In experiments on Li3BN2 (α, tetragonal, P42212), the density is 1.747 g/cm³ (calculated from X-ray cell). r2SCAN predicts that rhombohedral Li3BN2 (space group R-3m) has a mass density of 1.81 g/cm3 and a cohesion energy of 4.32 eV atom⁻¹.
r2SCAN predicts that tetragonal CaPt4In2 (space group I4/mcm) (nonmagnetic calculation) has a cell volume per atom of 19.8 Å³ per atom.
As measured, Li3AlH6 (R-3) has a formation enthalpy of -311 kJ/mol (most negative of the experimental literature values in a review). r2SCAN gives orthorhombic Li3AlH6 (space group Pnn2) a ΔHf of -0.33 eV atom⁻¹.
r2SCAN predicts that NaLiBa2F6 (space group Fm-3m) has an electronic part of the relative permittivity at the r²SCAN level of 2.45.
PBE predicts that MgCu2-type SrAl2 (space group Fd-3m) (nonmagnetic calculation) has a cell volume per atom of 23.7 Å³ per atom.
r2SCAN+rVV10 gives orthorhombic Na2(OH)2·3H2O (space group Cmm2) a mass density of 1.83 g/cm3, a signed distance to the hull of all other phases (positive above) of 44 meV per atom and a cohesion energy of 3.56 eV atom⁻¹.
r2SCAN predicts that NaBaCu (space group P-3m1) has a mass density of 3.20 g/cm3, a signed distance to the hull of all other phases (positive above) of 23 meV per atom, a cohesion energy of 2.34 eV atom⁻¹ and a total density of states (TDOS) at EF of 0.62 per eV per atom.
r2SCAN+rVV10 gives tetragonal SrSiP2 (space group I-42d) a net magnetization of 0.00 μB/atom.
r2SCAN predicts that monoclinic Sr2SiO3(CO3) (space group P21) has a ΔHf of -2.81 eV atom⁻¹.
r2SCAN predicts that HgCdO2 (space group C2/m) has a mass density of 8.89 g/cm3, a signed distance to the hull of all other phases (positive above) of -23 meV per atom and a cohesion energy of 2.66 eV atom⁻¹.
HSE06 predicts that Sm2MnReO6 (space group P21/c) (remark: 4f levels left out) has a computed smallest direct band-gap energy Eg,dir of 3.02 eV.
r2SCAN gives ZrTaOs2 (space group Pm-3m) a ΔHf of -0.43 eV atom⁻¹.
r2SCAN+U predicts that tetragonal Lu2Cr2O7 (space group I41/a) has a computed bandgap energy of 0.43 eV.
r2SCAN predicts that Li4Ga3H12(BH4) (space group P2) has a mass density of 1.58 g/cm3, a signed distance to the hull of all other phases (positive above) of 22 meV per atom and a cohesion energy of 2.63 eV atom⁻¹.
In the lab, K2WO4 (C2/m) shows a volume of 18.36 Å³/atom (diffraction). r2SCAN gives cubic K2WO4 (space group Fd-3m) a cell volume per atom of 17.6 Å³ per atom.
r2SCAN gives tetragonal Li3InGe2 (space group I41/amd) a mass density of 4.55 g/cm3, a signed distance to the hull of all other phases (positive above) of 85 meV per atom, a cohesion energy of 2.75 eV atom⁻¹ and a total density of states (TDOS) at EF of 0.25 per eV per atom.
r2SCAN+rVV10 predicts that orthorhombic Cs2BeTe2 (space group Ibam) has a net magnetization of 0.00 μB/atom.
r2SCAN predicts that rhombohedral NaVS2 (space group R3m) has a ΔHf of -1.31 eV atom⁻¹.
HSE06 predicts that Lu2O2S (space group P-3m1) has a cell volume per atom of 15.5 Å³ per atom.
r2SCAN predicts that monoclinic Sb2C6AsF9 (space group Pm) has a cell volume per atom of 14.5 Å³ per atom.
r2SCAN+rVV10 predicts that tetragonal CsLiCdTe2 (space group P42/mmc) has a ΔHf of -1.07 eV atom⁻¹.
r2SCAN gives monoclinic NaLu2F7 (space group C2) a mass density of 6.86 g/cm3, a signed distance to the hull of all other phases (positive above) of 37 meV per atom and a cohesion energy of 5.68 eV atom⁻¹.
r2SCAN+rVV10 predicts that orthorhombic SrGe2 (space group Pnma) has a net magnetization of 0.00 μB/atom.
r2SCAN gives CdI2-type VBr2 (space group P-3m1) a cell volume per atom of 26.7 Å³ per atom.
DD-RSH-CAM predicts that monoclinic BeB2C2 (space group Cc) has a computed bandgap difference (lowest direct − fundamental, DD-RSH-CAM) of 0.17 eV.
r2SCAN gives cubic Ce2Rh6B (space group Fm-3m) (nonmagnetic calculation) a bulk modulus B0 of 194 GPa.
r2SCAN gives tetragonal Mn2CoPdN (space group P4/mmm) a ΔHf of -0.39 eV atom⁻¹.
r2SCAN+U gives monoclinic CoIn2CrO6 (space group P21/c) a cell volume per atom of 10.2 Å³ per atom.
r2SCAN+rVV10 predicts that tetragonal CeTeCl (space group P4/nmm) has a computed bandgap energy of 0.74 eV.
r2SCAN+rVV10 gives monoclinic RbKGe2Cl6 (space group Pm) a ΔHf of -1.55 eV atom⁻¹.
r2SCAN predicts that rhombohedral Gd2Cr3Pt15 (space group R-3m) has a largest atom-resolved magnetic moment of 7.00 Bohr magnetons, a saturation magnetisation μ_0M_s of 0.00 T, an absolute spin polarisation at the Fermi level of 0.0 % and a ferromagnetic stabilization energy relative to the lowest competing magnetic order of -23 meV per magnetic atom.
HSE06 gives orthorhombic ScNp2O6 (space group Immm) a computed bandgap energy of 1.67 eV.